crystal & symmetry & case & theory & volume [Å³/atom] & observed \\
\hline
RuAl2 & I4/mmm & at 5 GPa & DFT (PBE) & 13.6 & - \\
LiC & Immm & -1.5% biaxial strain in the (100) plane & PET-OMAD-S (machine-learned potential) & 11.1 & unstrained LiC (Immm): volume 11.99 Å³/atom (diffraction) \\
β-manganese(II) pyrovanadate & - & +3% biaxial strain in the (100) plane & DFT (PBE) & 13.0 & unstrained Mn2V2O7 (C2/m): volume 12.85 Å³/atom (diffraction) \\
TaNbO5 & P2/m & +1.5% biaxial strain in the (001) plane & DFT (PBE) & 18.3 & - \\
Nb4InC3 & P63/mmc & -0.8% uniaxial strain along [0001] & DFT (PBEsol) & 13.1 & - \\
Li2ZnZrH8 & P-1 & at 5 GPa & MACE-MPA-0 (machine-learned potential) & 8.3 & - \\
ordered Cd0.375Zn0.625 & Pmm2 & - & DFT (PBEsol) & 16.9 & - \\
ordered Si0.5Sn0.5 & R-3m & - & PET-OMat-S (machine-learned potential) & 27.6 & - \\
SrPbZr2O6 & Pmm2 & +1% uniaxial strain along [010] & DFT (PBEsol) & 14.4 & - \\
α-cristobalite silicon(IV) oxide & P4_12_12 & - & DFT-LDA & 14.0 & volume 14.27 Å³/atom (296 K, diffraction) \\
germanium(II) telluride & P6_3/mmc & - & DFT-LDA & 26.0 & GeTe (Fm-3m): volume 27.16 Å³/atom (diffraction) \\
Hf2TiO6 & P-3m1 & - & MACE-MPA-0 (machine-learned potential) & 10.4 & - \\
MgS & P63mc & -2.25% biaxial strain in the (11-20) plane & PET-MAD-S 1.6+D3(BJ) (machine-learned potential) & 21.9 & unstrained MgS (Fm-3m): volume 17.61 Å³/atom (diffraction) \\
zinc-blende gallium monoarsenide & F-43m & -1% uniaxial strain along [001] & MACE-MPA-0 (machine-learned potential) & 23.6 & unstrained GaAs (F-43m): volume 22.59 Å³/atom (diffraction) \\
Hf5WCN5 & P3m1 & at 8 GPa & MACE-MPA-0 (machine-learned potential) & 11.3 & - \\
β-Si3N4 & P63/m & started as P63/m & r2SCAN meta-GGA & 10.4 & volume 10.39 Å³/atom (200 K, diffraction) \\
Pd3NiGe2Si2 & Pm & -1% biaxial strain in the (001) plane & DFT (PBE) & 15.2 & - \\
Cd3BeS2Se2 & Cmm2 & - & r2SCAN meta-GGA & 23.7 & - \\
Li5CuCl6 & C2/m & - & DFT-LDA & 15.3 & - \\
Na4IrO4 & I4/m & - & DFT (PBE) & 14.0 & - \\
Pd2NiSn2 & I4_1/amd & - & DFT (PBE) & 17.9 & - \\
zinc-blende SiGe & F-43m & +2.4% biaxial strain in the (110) plane & DFT (PBE) & 23.0 & - \\
ordered Cd0.6Zn0.4O & R-3m & - & PET-MAD-S 1.6 (machine-learned potential) & 11.6 & - \\
TiTaWN3 & Pm & at 3 GPa & MACE-MPA-0 (machine-learned potential) & 10.1 & - \\
tin(IV) oxide & P6_222 & - & rigid-ion Morse (force field) & 24.0 & SnO2 (P42/mnm): volume 11.92 Å³/atom (diffraction) \\
RbAlPBr & Cc & - & revPBE & 35.8 & - \\
molybdenum diboride & P6_3/mmc & at 4 GPa & DFT (PBEsol) & 8.9 & MoB2 (P6/mmm) at ambient pressure: volume 8.27 Å³/atom (diffraction) \\
NiAs-type molybdenum mononitride & - & +4.5% uniaxial strain along [11-20] & PET-OMat-S (machine-learned potential) & 10.2 & unstrained MoN (P63mc): volume 10.01 Å³/atom (diffraction) \\
YSc2AlN4 & Pm & - & PET-OMAD-S (machine-learned potential) & 13.4 & - \\
TaNi3Cu3Ga & Pmmm & at 8 GPa & optB88-vdW & 12.1 & - \\
ordered Sn0.125Si0.375Ge0.5 & Cm & +1.6% biaxial strain in the (001) plane & r2SCAN meta-GGA & 23.6 & - \\
Sn2SeS3 & R-3m & - & SevenNet-l3i5 (machine-learned potential) & 25.4 & - \\